Calculated properties

We ran r2SCAN on Sc7Ge2Te2 in Imm2 and found that its volume is 22.4 Å³ per atom.
We ran r2SCAN+rVV10 on (HI)(I2) in P21/c, #14 and found that its volume is 36.4 Å³ per atom.
We ran r2SCAN+rVV10 on MgO and found that its volume is 9.2 Å³ per atom. Experiment gives MgO (Fm-3m) a volume of 9.34 Å³/atom (diffraction).
When σ-Ni2P2O7 in P21/c, #14 is calculated with r2SCAN+U, the volume is 10.4 Å³ per atom. Experimentally, Ni2P2O7 (P21/c) has a volume of 10.42 Å³/atom (diffraction).
When beta-BaZn2As2 in I4/mmm, #139 is calculated with r2SCAN+rVV10, the volume is 22.6 Å³ per atom. In the lab, BaZn2As2 (Pnma) shows a volume of 23.19 Å³/atom (diffraction).
We ran r2SCAN on Mn4N3 in P4/mmm, #123 and found that its volume is 10.1 Å³ per atom.
When BaMgF4 in C2/c is calculated with r2SCAN, the volume is 15.6 Å³ per atom. Measurements on BaMgF4 (Cmc21) find a volume of 14.44 Å³/atom (100 K, diffraction).
We ran r2SCAN on SrZrN2 in R-3m, #166 and found that its volume is 14.6 Å³ per atom.
When AuInSe2 in I-42m is calculated with HSEsol, the volume is 28.0 Å³ per atom.
We ran r2SCAN+rVV10 on AgIn2AsTe2 in I-4m2, #119 and found that its volume is 31.6 Å³ per atom.
We ran r2SCAN on Na3BiO4 in P2/c, #13 and found that its volume is 12.9 Å³ per atom. As measured, Na3BiO4 (P2/c) has a volume of 13.08 Å³/atom (diffraction).
When scheelite-type EuVO4 is calculated with r2SCAN, the volume is 12.3 Å³ per atom.